DFT results

GW (G0W0 from PBE) run on cubic Li3Bi, ε_[111] = -1.5%, uniaxial finished: computed smallest valence-to-conduction band gap at the same k-point = 1.898 eV
MACE-MPA-0 (machine-learned potential) run on AgBGe (P6_3/mmc) (remark: doubtful: it relaxed to a cell whose proportions differ from the given one's by over 8%) finished: Voigt–Reuss–Hill shear modulus = 18.92 GPa, modulus of elasticity (Hill average) = 53.74 GPa, c11 = 212.9 GPa, c12 = 144.7 GPa, c13 = 66.38 GPa, c33 = 119.0 GPa
r2SCAN+D3(BJ)-ATM run on Au2BrF (I41md) finished: Voigt–Reuss–Hill shear modulus = 5.28 GPa, modulus of elasticity (Hill average) = 14.80 GPa, c11 = 33.04 GPa, c12 = 13.19 GPa, c13 = 24.27 GPa
r2SCAN+D3(BJ) run on WMoS4 (Cm), ε_biax = -1.2% in the (100) plane finished: longest Mo–neighbour distance in the first coordination sphere = 2.400 Å, out-of-plane strain normal to (100) = 0.638 %
PBEsol run on chalcopyrite CdGeAs2 (I-42d) finished: wavenumber of the lowest-lying optical phonon at the Brillouin zone centre (negative if imaginary) = 41.82 cm-1
LDA run on ScInN2 (P4/mmm), ε_[110] = +1%, uniaxial finished: atomic volume = 11.7 Å³/atom
MS2 run on HfGeSi2O8 (I-4m2) finished: average electron effective mass = 0.37 m0
r2SCAN+rVV10 run on RuCoNi3Al5 (Amm2), ε_[010] = +3%, uniaxial finished: density of states N(E) averaged over approximately E_F ± 0.2 eV = 0.350 states/eV per atom, spin polarization around the Fermi energy = -10.88 %, largest on-site spin moment = 1.126 μ_B
PBEsol run on CoNi (Fd-3m) finished: crystal density = 9.437 g cm⁻³, ⟨d_NN⟩ = 2.446 Å, unit-cell edge length a = 6.919 Å
r2SCAN+rVV10 run on WMo3Te8 (Imm2) finished: computed smallest valence-to-conduction band gap at the same k-point = 1.024 eV
GW (G0W0 from PBE) run on MgZnO2 (P3m1), at 6 gigapascals finished: computed electronic band gap = 3.76 eV; vs expt.: Mg0.5Zn0.5O (alloy): band gap = 4.5 eV (film, metastable solid solution)
rigid-ion Morse (force field) run on tetragonal BaTiO3 (P4mm) (remark: doubtful; without LO-TO splitting) finished: ω_max(Γ) = 643 cm-1; vs expt.: highest zone-centre phonon = 520 cm⁻¹ (tetragonal perovskite, powder, 300 K, Raman spectroscopy)
AM05 run on C, sheet, +2% uniaxial strain in its plane, at right angles to a shortest lattice vector finished: wavenumber of the lowest-lying optical phonon at the Brillouin zone centre (negative if imaginary) = 878.3 cm-1
LDA run on MoVS4 (P-3m1), +0.5% uniaxial strain along [1-100] finished: computed electronic band gap = 0.00 eV
PBEsol run on Hf5Zr3N8 (Cm), ε_[010] = -3%, uniaxial finished: density of states N(E) averaged over approximately E_F ± 0.4 eV = 0.293 states/eV per atom, σ_uniaxial (tensile > 0) = -11.59 GPa
PBEsol run on HfSiO4 (F-43m), ε_biax = +2% in the (001) plane finished: mean electronic dielectric constant ε_∞ = 2.240; vs expt.: unstrained HfSiO4 (phase not stated): electronic permittivity = 3.8
MS2 run on Bi2Te3, sheet finished: conduction band minimum below the vacuum level = 4.40 eV
rVV10 run on Ge2C3 (R3m), ε_biax = -3% in the (0001) plane finished: out-of-plane strain normal to (0001) = 0.421 %
SCAN run on TiV2NbO8 (Pmmm) finished: magnetic moment = 0.24 μ_B/atom
PBEsol run on Zn3PAs (Cmme) finished: formation energy from the elements = 0.04 eV atom⁻¹
MACE-MPA-0 (machine-learned potential) run on GeCO4 (F-43m) finished: atomic volume = 15.3 Å³/atom
r2SCAN+rVV10 run on B4N2AsP (P1), ε_[001] = +2%, uniaxial finished: density of states N(E) averaged over approximately E_F ± 0.2 eV = 0.138 states/eV per atom
PBE run on GeSi5N8 (Pm), ε_biax = -4.5% in the (001) plane (remark: doubtful) finished: direction-averaged hole mass m_h (harmonic mean) = 5.774 m0, energy relative to the unstrained structure = 64.32 meV/atom
MS2 run on Sn5Si (P3m1) (remark: doubtful) finished: density of states N(E) averaged over approximately E_F ± 0.2 eV = 0.041 states/eV per atom
PET-OMat-S (machine-learned potential) run on zinc-blende SnGe, ε_biax = -0.5% in the (110) plane finished: energy relative to the unstrained structure = 0.444 meV/atom, mean in-plane normal stress in the tension-positive convention = -0.482 GPa
MACE-MPA-0 (machine-learned potential) run on Ag3Cu3Sn2 (Pmm2), -1% biaxial strain in the (001) plane finished: atomic volume = 17.0 Å³/atom
r2SCAN+D3(BJ) run on Ca2TlTaO6 (P4/mmm) (remark: doubtful: the gap is so narrow that the bands may be inverted) finished: direction-averaged hole mass m_h (harmonic mean) = 0.486 m0
PBEsol run on MnCrP2 (P-6m2), at 3 gigapascals finished: unit-cell edge length a = 3.079 Å, unit cell dimension c = 11.40 Å, crystal density = 5.993 g cm⁻³, ⟨d_NN⟩ = 2.273 Å, ⟨d⟩ from the Cr site to its 6 NNs = 2.289 Å
r2SCAN run on InGa2Al3Sb6 (Pm) finished: wavenumber of the lowest-lying optical phonon at the Brillouin zone centre (negative if imaginary) = 37.78 cm-1
r2SCAN run on GaAl2AsSb2 (P3m1) finished: direction-averaged hole mass m_h (harmonic mean) = 0.162 m0
LDA run on NiAl (R-3m) finished: density of states N(E) averaged over approximately E_F ± 0.2 eV = 0.371 states/eV per atom, ⟨v_F⟩ = 6.695 10⁵ m/s
PBE run on CaZn2O3 (P3m1) finished: average electron effective mass = 0.25 m0